Calculated properties

- HfZrS2Se2 in Pm, +1.6% uniaxial strain along [010]: PBE+D3(BJ) (remark: without LO-TO splitting) ω_max(Γ) 302 cm-1
- Sc6Cr2CN in Fm-3m: PBE (remark: without LO-TO splitting) ω_max(Γ) 450 cm-1
- Hf6TaC4N3 in R3m: PET-OMat-S (machine-learned potential) (remark: without LO-TO splitting) ω_max(Γ) 682 cm-1
- HfNiSi in F-43m, +1.5% uniaxial strain along [001]: PET-OMat-S (machine-learned potential) (remark: without LO-TO splitting) ω_max(Γ) 308 cm-1
- Ruddlesden-Popper Sr2TiO4 in I4/mmm, +1.5% biaxial strain in the (100) plane, other dimensions held: r2SCAN (remark: without LO-TO splitting) ω_max(Γ) 539 cm-1; vs experimental value: unstrained Sr2TiO4 (I4/mmm): highest zone-centre phonon = 578 cm⁻¹ (powder, Raman)
- Ti2Pt2GeSi in Pmn21: SevenNet-0 (machine-learned potential) (remark: without LO-TO splitting) ω_max(Γ) 367 cm-1
- K2CdZnSb2 in P-6m2: PBEsol (remark: without LO-TO splitting) ω_max(Γ) 174 cm-1
- Pb2CGe in Cm: PET-MAD-S 1.6 (machine-learned potential) (remark: without LO-TO splitting) ω_max(Γ) 464 cm-1
- Ti4Mo2AlSn in R-3m: SevenNet-l3i5 (machine-learned potential) (remark: without LO-TO splitting) ω_max(Γ) 368 cm-1
- Ga2TeSe in P-6m2, -1.6% uniaxial strain along [1-100]: PBE+D3(BJ) (remark: without LO-TO splitting) ω_max(Γ) 294 cm-1
- Mn3Co3In2 in P-4m2: PET-OMat-S (machine-learned potential) (remark: without LO-TO splitting) ω_max(Γ) 246 cm-1
- ScGaAl2O6 in R3, +1.5% biaxial strain in the (0001) plane: PBE (remark: without LO-TO splitting) ω_max(Γ) 656 cm-1
- PbSnP2 in R3m, +1.5% biaxial strain in the (0001) plane: PET-MAD-S 1.6+D3(BJ) (machine-learned potential) (remark: without LO-TO splitting) ω_max(Γ) 369 cm-1
- In8P7As in Cm: GFN1-xTB (tight binding) (remark: without LO-TO splitting) ω_max(Γ) 451 cm-1
- InGa3Sb4 in R3m, on the lattice of InAl3Sb4: PET-OMAD-S (machine-learned potential) (remark: without LO-TO splitting) ω_max(Γ) 207 cm-1
- B3AlN2P2 in P3m1: PET-OMat-S (machine-learned potential) (remark: without LO-TO splitting) ω_max(Γ) 919 cm-1
- LaAsSe3 in P2_1/m: PET-MAD-S 1.6 (machine-learned potential) (remark: without LO-TO splitting) ω_max(Γ) 260 cm-1
- AuGa2AlP4 in Pm: PET-OMat-S (machine-learned potential) (remark: without LO-TO splitting) ω_max(Γ) 419 cm-1
- rock-salt LiCl in Fm-3m, +1.6% uniaxial strain along [001], other dimensions held: PBEsol (remark: without LO-TO splitting) ω_max(Γ) 212 cm-1; vs experimental value: LiCl (Fm-3m): highest zone-centre phonon = 201 cm⁻¹ (film, far-infrared transmission)
- Rh2Ni in P-3m1: MACE-MPA-0 (machine-learned potential) (remark: without LO-TO splitting) ω_max(Γ) 248 cm-1
- Janus SnSSe in P3m1: PBE+D3(BJ) (remark: without LO-TO splitting) ω_max(Γ) 308 cm-1
- KF in Fm-3m, +2.4% biaxial strain in the (001) plane: LDA (remark: without LO-TO splitting) ω_max(Γ) 232 cm-1; vs experimental value: unstrained KF (Fm-3m): highest zone-centre phonon = 185.8 cm⁻¹
- Sc2SeTe2 in R3m: PET-OMAD-S+D3(BJ) (machine-learned potential) (remark: without LO-TO splitting) ω_max(Γ) 278 cm-1
- Zr3Hg in Pm-3n: PBEsol (remark: without LO-TO splitting) ω_max(Γ) 252 cm-1
- Bi2VSbO8 in I-4: PET-OMAD-S (machine-learned potential) (remark: without LO-TO splitting) ω_max(Γ) 757 cm-1
- GaTa in Cmmm, +3% uniaxial strain along [010]: PBE (remark: without LO-TO splitting) ω_max(Γ) 232 cm-1
- HgZnS2 in P3m1: Stillinger-Weber (force field) (remark: without LO-TO splitting) ω_max(Γ) 449 cm-1
- Ga4PAs3 in P-43m, on the lattice of In4PAs3: PBEsol (remark: without LO-TO splitting) ω_max(Γ) 241 cm-1
- B2AsSb in P-4m2, -2% biaxial strain in the (001) plane: MACE-MPA-0+D3(BJ) (machine-learned potential) (remark: without LO-TO splitting) ω_max(Γ) 532 cm-1
- Pb2SbBr in P3m1, on the lattice of Pb2SbI: PBEsol (remark: without LO-TO splitting) ω_max(Γ) 117 cm-1
- Y2TaNbO8 in Immm: MACE-MPA-0 (machine-learned potential) (remark: without LO-TO splitting) ω_max(Γ) 758 cm-1
- Na4HgP2 in R-3m: PBEsol (remark: without LO-TO splitting) ω_max(Γ) 338 cm-1; vs experimental value: highest zone-centre phonon = 350 cm⁻¹ (powder, far-infrared absorption)